At the PBEsol level, rutile-type IrO2 ((001) in-plane biaxial strain of +1.2%) shows an e-ph resistivity at 300 K (I ∥ ab) of 7.479 micro-ohm cm, a ρc (phonon-limited, 300 K) of 12.57 micro-ohm cm, an electron-phonon coupling parameter of 0.161 and an average distance an electron travels between collisions at 300 K of 15.18 nm. Experiment gives unstrained IrO2 (rutile, P42/mnm) a resistivity of 28 μΩ cm (single crystal, in the basal plane, 300 K, resistivity) and a resistivity of 49 μΩ cm (single crystal, along c, 300 K, resistivity).
According to PET-OMAD-S (machine-learned potential), CsCl-type RhMg (space group Pm-3m) has a ΔHf of -0.39 eV per atom.
According to MACE-MPA-0 (machine-learned potential), NiRhAl2 (space group P4/mmm) has a Hill shear modulus of 77.27 GPa, a Young's modulus (Voigt–Reuss–Hill average) of 203.6 GPa, a C11 of 313.2 GPa, a C12 of 81.98 GPa, a C13 of 152.0 GPa and a C33 of 280.0 GPa.
According to PBE, trigonal InAuPdSn (space group P3m1) has an average volume per atom of 22.2 Å3/atom.
According to SevenNet-0 (machine-learned potential), tetragonal HfV3N4 (space group P4/mmm) has an average volume per atom of 9.5 Å3/atom.
According to MACE-MPA-0 (machine-learned potential), tetragonal In2GaAs2Sb (space group I-4m2) has a ΔHf of -0.20 eV per atom.
At the PET-OMAD-S (machine-learned potential) level, rhombohedral Zn3In2 (space group R-3m) (remark: without LO-TO splitting) shows a top zone-centre optical mode of 203 cm⁻¹.
According to PET-OMat-S (machine-learned potential), trigonal BAl2PAs2 (space group P3m1) (remark: without LO-TO splitting) has a top zone-centre optical mode of 626 cm⁻¹.
At the r²SCAN level, w-BN (space group P63mc) shows a mh* (harmonic average over directions) of 0.662 m_e.
According to SevenNet-0 (machine-learned potential), trigonal BeZnS2 (space group P3m1) has a C44 of 31.51 GPa, a Hill-averaged Poisson ratio of 0.296, a polycrystalline longitudinal elastic wave velocity vl of 6.112 km/s, a vt (polycrystal) of 3.291 km/s and a Debye temperature derived from elastic moduli of 422.4 K.
At the PBE+SOC level, trigonal WMoCSi (space group P3m1) shows a DOS within ~0.2 eV of EF of 0.356 states/eV per atom and an average band velocity magnitude at EF of 4.181 10⁵ m/s.
According to PBEsol, B3 ZnO (at 9 GPa) has a C44 of 52.97 GPa, a Hill-averaged Poisson ratio of 0.422, a polycrystalline longitudinal elastic wave velocity vl of 6.117 km/s, a vt (polycrystal) of 2.241 km/s and a Debye temperature derived from elastic moduli of 339.0 K. When ZnO (P63mc) at ambient pressure is measured, the Poisson's ratio is 0.345 (isotropic average of measured elastic constants), the longitudinal speed of sound is 6350 m/s and the transverse speed of sound is 2.72 km/s. When ZnO (wurtzite, P63mc) at ambient pressure is measured, the Debye temperature is 416 K (calorimetric, low-temperature limit).
According to PBE+SOC, tetragonal LaCu2Si2 (space group I4/mmm) has a DOS within ~0.2 eV of EF of 0.280 states/eV per atom.
According to PBEsol, cubic ordered LaSb0.25P0.75 (space group Pm-3m) has an average volume per atom of 28.5 Å3/atom.
According to LDA, A15 V3Sn (space group Pm-3n) has a ΔHf of -0.10 eV per atom. In experiments on it, the formation enthalpy is -66.9 kJ/mol (cubic, 298 K).
At the PBEsol level, wurtzite GaN (space group P63mc) (at 6 GPa) shows an a of 3.152 Å, a lattice constant c of 5.136 Å, a crystallographic density Dx of 6.295 g/cc, an average nearest-neighbor distance of 1.927 Å, a shortest N–neighbor distance in the first coordination shell of 1.927 Å and a longest N–neighbour distance in the first coordination sphere of 1.933 Å. As measured, GaN (P63mc) at ambient pressure has a density of 6.11 g/cm³. As measured, GaN (hexagonal, P63mc) at ambient pressure has a = 3.189, c = 5.182 Å (300 K).
According to PBEsol, matlockite-type BaFI (space group P4/nmm) has an electron effective mass m* of 0.47 m_e.
At the PBEsol level, cubic ScSe (space group Fm-3m) (using the LaSe cell parameters) (remark: without LO-TO splitting) shows a top zone-centre optical mode of 80 cm⁻¹.
At the PBEsol level, rhombohedral TiSiC2 (space group R3m) shows a B0 of 190 GPa.
According to PBEsol, hcp Y (space group P6_3/mmc) ((0001) in-plane biaxial strain of +0.5%) has a resistivity–mean free path product in the basal plane of 14.48 10⁻¹⁶ Ω m², a ρλ figure of merit for c-axis transport of 6.282 10⁻¹⁶ Ω m², an elastic strain energy of 0.404 meV/atom and a mean in-plane stress σ∥ (positive = tensile) of 0.420 GPa.
At the PBEsol level, LiBGeO4 (space group I-4) (-0.8% biaxial strain in the (001) plane) (remark: doubtful) shows a mh* (harmonic average over directions) of 3.783 m_e.
At the r2SCAN+D4 level, tetragonal AlB2P2As (space group I-4m2) (remark: doubtful) shows an electron effective mass m* of 0.39 m_e.
At the HSE06@PBE level, trigonal HfSiC2 (space group P3m1) ((0001) in-plane biaxial strain of -0.8%) shows a calculated minimum direct band gap of 1.917 eV.
At the PBEsol level, rhombohedral NaSbN2 (space group R-3m) (remark: without LO-TO splitting) shows a top zone-centre optical mode of 572 cm⁻¹.
According to PBEsol, trigonal ordered In0.5Al0.5P (space group P3m1) has a Debye temperature derived from elastic moduli of 369.7 K.
According to PBE0@PBE, fluorite CdF2 (space group Fm-3m) (at 12 GPa) has a calculated band gap of 6.23 eV. Experiment gives CdF2 (cubic fluorite, Fm-3m) at ambient pressure a band gap of 8.0 eV.
At the PBEsol level, D022 NbPd3 (applied [001]–[110] shear of +1.2%) shows an electron-phonon resistivity at 300 K of 12.7 micro-ohm cm.
According to MACE-MPA-0 (machine-learned potential), LiZnGe (space group P63mc) has a ΔHf of -0.21 eV per atom.
At the PET-OMAD-S+D3(BJ) (machine-learned potential) level, zinc-blende CdTe (space group F-43m) (+0.5% biaxial strain in the (001) plane) shows an elastic strain energy of 0.177 meV/atom and a mean in-plane stress σ∥ (positive = tensile) of 0.174 GPa.
At the PBE level, zinc-blende AlAs (space group F-43m) shows a calculated band gap of 1.63 eV. In experiments on it, the band gap is 2.16 eV (298 K).
According to PW91+SOC, trigonal ordered Ga0.5Al0.5N (space group P3m1) has a calculated minimum direct band gap of 2.984 eV.
According to PBEsol, antifluorite Li2Se (space group Fm-3m) (at 4 GPa) has an average volume per atom of 16.2 Å3/atom. When Li2Se (Fm-3m) at ambient pressure is measured, the volume is 18.05 Å³/atom (diffraction).